{"compound": "CuCo", "space_group": "No. 156", "system": "+0.75% (0001) biaxial strain", "method": "optB88-vdW", "net magnetic moment μ [μB per atom]": 0.8}
{"compound": "Mg2CoGe2O7", "space_group": "P-421m", "method": "PBE+U", "net magnetic moment μ [μB per atom]": 0.0}
{"compound": "CuPtCo", "space_group": "No. 156", "method": "PW91", "net magnetic moment μ [μB per atom]": 0.6}
{"compound": "FePd2Co", "space_group": "No. 123", "method": "DFT-PBE", "net magnetic moment μ [μB per atom]": 1.4}
{"compound": "Mn2SeTe", "space_group": "No. 21", "method": "DFT-PBE", "net magnetic moment μ [μB per atom]": 0.0}
{"compound": "cubic SrRuO3", "space_group": "Pm-3m", "system": "at 5 GPa", "method": "DFT-PBEsol", "net magnetic moment μ [μB per atom]": 0.2, "expt.": "SrRuO3 (orthorhombic perovskite, Pnma) at ambient pressure: saturation moment per atom = 0.32 μB (single crystal, magnetization)"}
{"compound": "V3NbO8", "space_group": "No. 12", "method": "DFT-PBEsol", "net magnetic moment μ [μB per atom]": 0.3}
{"compound": "L12 NiPt3", "space_group": "Pm-3m", "method": "AM05", "net magnetic moment μ [μB per atom]": 0.0}
{"compound": "Fe2TaSc", "space_group": "No. 225", "system": "constrained to the TiTaFe2 lattice", "method": "DFT-PBE", "net magnetic moment μ [μB per atom]": 0.0}
{"compound": "Sc2Fe3Ga", "space_group": "P63/mmc", "method": "revTPSS", "net magnetic moment μ [μB per atom]": 0.7}
{"compound": "AlGaCoPd", "space_group": "No. 99", "method": "DFT-PBE", "net magnetic moment μ [μB per atom]": 0.1}
{"compound": "CoNiGe", "space_group": "P3m1", "system": "on the lattice of PdNiGe", "method": "DFT-r2SCAN", "net magnetic moment μ [μB per atom]": 0.5}
{"compound": "Ni6Rh3Sr2", "space_group": "No. 167", "method": "DFT-PBE", "net magnetic moment μ [μB per atom]": 0.3}
{"compound": "LaMnZn2", "space_group": "P4/mmm", "method": "DFT-r2SCAN", "net magnetic moment μ [μB per atom]": 0.9}
{"compound": "Mn2RuCo", "space_group": "Pmmm", "system": "on the lattice of Mn2FeCo", "method": "DFT-r2SCAN", "net magnetic moment μ [μB per atom]": 1.6}
{"compound": "vanadium(III) oxide chloride", "space_group": "No. 59", "system": "+0.75% (001) biaxial strain", "method": "r2SCAN+rVV10", "net magnetic moment μ [μB per atom]": 0.7}
{"compound": "Cr3FeLi2O8", "space_group": "No. 9", "method": "DFT-r2SCAN", "net magnetic moment μ [μB per atom]": 0.1}
{"compound": "Fe5Sc", "space_group": "No. 191", "method": "DFT-PBE", "net magnetic moment μ [μB per atom]": 1.5}
{"compound": "TlCr8O13", "space_group": "No. 148", "method": "DFT-r2SCAN", "net magnetic moment μ [μB per atom]": 1.0}
{"compound": "iron orthoniobate", "space_group": "No. 65", "method": "DFT-PBEsol", "remark": "not the ground state", "net magnetic moment μ [μB per atom]": 0.8}
{"compound": "tetragonal CoBa2Si2O7", "system": "ferromagnetic (100) planes stacked antiferromagnetically", "method": "r2SCAN0", "net magnetic moment μ [μB per atom]": 0.0}
{"compound": "Nd2NiO4", "space_group": "I4/mmm", "system": "at 9 GPa", "method": "r2SCAN+rVV10", "remark": "not the ground state", "net magnetic moment μ [μB per atom]": 1.1}
{"compound": "VNbO4", "space_group": "Cmmm", "system": "-2% biaxial strain in the (100) plane", "method": "DFT-PBE", "net magnetic moment μ [μB per atom]": 0.3}
{"compound": "Li2CrSe2", "space_group": "P-4m2", "method": "WC", "net magnetic moment μ [μB per atom]": 0.8}